Computed values

With r2SCAN meta-GGA, we obtain for tetragonal Ba$_2$HfS$_2$Te$_2$ (I4/mmm, #139) a volume of 31.4 Å^3/atom.
Calculations on orthorhombic LaInAlSn (Pmmm, #47) with PET-OMAD-S (machine-learned potential) yield a volume of 24.4 Å^3/atom.
With PET-MAD-S 1.6 (machine-learned potential), we obtain for trigonal MgHgZnSe$_3$ (P3m1, #156) (-3% equibiaxial strain in (11$\bar{2}$0)) a volume of 25.4 Å^3/atom.
Calculations on monoclinic ordered W$_{0.5}$Mo$_{0.5}$ (P2$_1$/m, #11) with SevenNet-l3i5 (machine-learned potential) yield a volume of 16.1 Å^3/atom.
With DFT (PBEsol), we obtain for cubic RhNiCu$_2$ (Fm$\bar{3}$m, #225) a volume of 11.8 Å^3/atom.
With r2SCAN meta-GGA, we obtain for tetragonal OsGaIn (I4mm, #107) a volume of 16.4 Å^3/atom.
With SG4, we obtain for ZrPS (P4/nmm) a volume of 16.3 Å^3/atom.
With SevenNet-0+D3(BJ) (machine-learned potential), we obtain for RuInLiH6 (P312, #149) a volume of 9.6 Å^3/atom.
With HSE06 hybrid DFT, we obtain for ScCu2Al (Fm-3m) a volume of 14.9 Å^3/atom.
With HSE06 hybrid DFT, we obtain for hexagonal PbHOBr (P6$_3$mc, #186) a volume of 20.5 Å^3/atom.
With HSE06 hybrid DFT, we obtain for trigonal Nb$_3$Co$_2$Cu (P$\bar{3}$m1, #164) (+1% uniaxial strain parallel to [11$\bar{2}$0]) a volume of 14.1 Å^3/atom.
With mBEEF, we obtain for rhombohedral SrSiF$_6$ (R$\bar{3}$, #148) a volume of 17.3 Å^3/atom.
With TM, we obtain for chalcopyrite ZnGeAs$_2$ a volume of 22.2 Å^3/atom. Measurements on it find a volume of 22.40 Å³/atom (diffraction).
Calculations on orthorhombic YAl (Cmcm, #63) with HSE03 (remark: doubtful: it relaxed to a cell whose proportions differ from the given one's by over 8%) yield a volume of 25.1 Å^3/atom.
With r2SCAN+rVV10, we obtain for tetragonal SrCaSb (I4/mmm, #139) (pressure: 2 GPa) a volume of 32.4 Å^3/atom.
With DFT-LDA, we obtain for rhombohedral ScZn$_3$InO$_6$ (R3m, #160) (pressure: 4 GPa) a volume of 11.8 Å^3/atom.